First-principles data

## L12 TiPd3 (space group Pm-3m)
GGA-PBEsol results
volume: 14.5 Å³ per atom
experiment: volume = 13.94 Å³/atom (diffraction)

## hexagonal ReB2 (space group P63/mmc), at 8 GPa
PET-MAD-S 1.6 (machine-learned potential) results
volume: 8.8 Å³ per atom
experiment: ReB2 (P63/mmc) at ambient pressure: volume = 9.08 Å³/atom (diffraction)

## A15 Nb3Sb
GGA-PBEsol results
volume: 17.9 Å³ per atom
experiment: volume = 18.19 Å³/atom (diffraction)

## rock-salt hafnium carbide (space group Fm-3m)
optB88-vdW results
volume: 12.3 Å³ per atom

## Ti2CGe MAX phase
MACE-MPA-0 (machine-learned potential) results
volume: 13.4 Å³ per atom

## β-LiAg (space group Pm-3m), -1% (110) biaxial strain
GGA-PBEsol results
volume: 14.8 Å³ per atom
experiment: unstrained LiAg (Pm-3m): volume = 15.90 Å³/atom (diffraction)

## rock-salt tantalum carbide (space group Fm-3m), 4 GPa
revTPSS results
volume: 10.9 Å³ per atom
experiment: TaC (Fm-3m) at ambient pressure: volume = 11.04 Å³/atom (diffraction)

## TiNbCo6 (space group P-6m2)
r²SCAN results
volume: 11.4 Å³ per atom

## pyrite-type ruthenium diselenide, 4.5 GPa
GGA-PBEsol results
volume: 16.8 Å³ per atom
experiment: RuSe2 (Pa-3) at ambient pressure: volume = 17.42 Å³/atom (diffraction)

## α-AlF3 (space group R-3c), +3% biaxial strain in the (0001) plane
GGA-PBEsol results
volume: 11.6 Å³ per atom
experiment: unstrained AlF3 (R-3c): volume = 10.90 Å³/atom (diffraction)

## InAl3As4 (space group R3m)
GGA-PBEsol results
volume: 24.2 Å³ per atom

## bcc molybdenum, 5 GPa
GGA-PBEsol results
volume: 15.1 Å³ per atom
experiment: Mo (Im-3m) at ambient pressure: volume = 15.58 Å³/atom (diffraction)

## CsCl-type YRh
TPSS results
volume: 19.8 Å³ per atom
experiment: volume = 19.77 Å³/atom (diffraction)

## AlB2-type NbB2 (space group P6/mmm)
rev-vdW-DF2 results
volume: 9.3 Å³ per atom

## A15 V3Au (space group Pm-3n)
DFT-LDA results
volume: 13.5 Å³ per atom
experiment: V3Au (Pm-3m): volume = 15.57 Å³/atom (diffraction)

## Cd2STe (space group P-4m2), -0.75% (001) biaxial strain
Stillinger-Weber (force field) results
volume: 28.9 Å³ per atom